Simulation summary

SevenNet-0 (machine-learned potential) run on Na2GaAlO4 (Pc) finished: volume = 13.2 Å³ per atom
rev-vdW-DF2 run on Mn3Te4 (R-3m) finished: density = 7.146 g/cm³, mean distance to the nearest neighbour = 2.553 Å, lattice constant a = 3.833 Å, lattice constant c = 36.99 Å, mean distance from the Mn site to its 6 nearest neighbours = 2.531 Å
PBE+D3(BJ) run on Mo3ReS8 (P-6m2), 1.5 GPa finished: lattice constant a = 3.127 Å, lattice constant c = 23.59 Å, density = 6.070 g/cm³, mean distance to the nearest neighbour = 2.394 Å
DFT-PBE run on HfZrBi2Br2, sheet, +1% biaxial strain in its plane finished: work function = 4.25 eV
PBE+D3(BJ) run on VReSe4 (P-6m2) finished: volume = 19.0 Å³ per atom
SCAN run on Al2Cu (P4/mmm) finished: density of states within about 0.2 eV of the Fermi level = 0.282 states/eV per atom
MACE-MPA-0 (machine-learned potential) run on LaAgHf2O6 (P4/mmm) finished: volume = 13.9 Å³ per atom
PBE+D3(BJ) run on CdO (P4/nmm) (remark: doubtful) finished: density of states within about 0.2 eV of the Fermi level = 0.126 states/eV per atom
SevenNet-0 (machine-learned potential) run on Fe3Co4 (R-3m) finished: elastic constant C11 = 271.5 GPa, elastic constant C12 = 163.3 GPa, elastic constant C13 = 131.3 GPa, elastic constant C33 = 363.1 GPa, elastic constant C44 = -18.00 GPa
DFT-r2SCAN run on Mg3Zn3Al4N8 (C2), uniaxial strain ε = -1.5% along [010] finished: volume = 11.1 Å³ per atom
DFT-PBE run on Au3Cu3In2 (Amm2) finished: volume = 17.1 Å³ per atom
MACE-MPA-0 (machine-learned potential) run on Zn3P2 (Pn-3m), at 1.5 GPa finished: volume = 18.3 Å³ per atom [expt.: Zn3P2 (P42/nmc) at ambient pressure: volume = 18.59 Å³/atom (diffraction)]